First-principles data

Q: What does PBE give for Co$_2$AlSi$_2$ in No. 164?
A: The volume is 12.4 Å³/atom.

Task: estimate the PBE result for L12 PtAu3 in Pm-3m.
Answer: volume 17.6 Å³/atom

Q: What does PBEsol give for SrPbSi$_2$O$_6$ in No. 123?
A: The volume is 10.0 Å³/atom.

Q: What does PBEsol give for GaVGe$_2$ in No. 156?
A: The volume is 19.0 Å³/atom.

Task: estimate the PBE result for InAlSb2 in P-4m2.
Answer: volume 32.9 Å³/atom

Task: estimate the PET-MAD-S 1.6 (machine-learned potential) result for Hf3Sb2S3 in P-62m.
Answer: volume 23.3 Å³/atom

Task: estimate the PBEsol result for FeCoO$_2$ in No. 123 (remark: not the ground state).
Answer: volume 9.4 Å³/atom

Task: estimate the PET-MAD-S 1.6 (machine-learned potential) result for MgLiSn in F-43m.
Answer: volume 22.0 Å³/atom

Task: estimate the PET-OMAD-S (machine-learned potential) result for InBAl$_2$N$_4$ in No. 6.
Answer: volume 10.4 Å³/atom

Q: What does PBEsol give for HfTiCo2Sb2 in R3m?
A: The volume is 17.2 Å³/atom.

Task: estimate the Stillinger-Weber (force field) result for ordered ZnS$_{0.75}$Se$_{0.25}$ in No. 38.
Answer: volume 20.8 Å³/atom

Task: estimate the MACE-MPA-0 (machine-learned potential) result for cubic double perovskite Ba$_2$YTaO$_6$.
Answer: volume 15.6 Å³/atom

Q: What does PET-OMat-S (machine-learned potential) give for CuAu$_3$Ag$_2$Sn$_2$ in No. 224?
A: The volume is 19.1 Å³/atom.

Q: What does PBE give for ZrTi$_2$NbB$_8$ in No. 65?
A: The volume is 9.2 Å³/atom.

Task: estimate the MACE-MPA-0 (machine-learned potential) result for CaGaSi3 in Fmm2 (remark: doubtful: it relaxed to a cell whose proportions differ from the given one's by over 8%).
Answer: volume 19.3 Å³/atom

As measured, NaBF4 (Cmcm) has a volume of 12.11 Å³/atom (diffraction).
Q: What does r2SCAN give for ferruccite (NaBF$_4$) in No. 63?
A: The volume is 11.4 Å³/atom.